Pd$_2$Si (P-62m, no. 189) by revPBE → formation enthalpy -0.67 eV atom⁻¹; vs measured: formation enthalpy -240.2 kJ/mol
orthorhombic CsPbBr$_3$, using the r2SCAN-rVV10 relaxed structure by G₀W₀@r2SCAN → calculated energy band gap 3.67 eV
CaC2-type LuC$_2$ by vdW-DF3-opt2 → length of lattice vector a 3.539 Å, cell length c 6.023 Å; vs measured: a = 3.563, c = 5.964 Å (CaC2 type, 297 K, neutron diffraction)
Ge by HSEsol → average volume per atom 22.3 Å³/atom; vs measured: volume 22.63 Å³/atom (diffraction)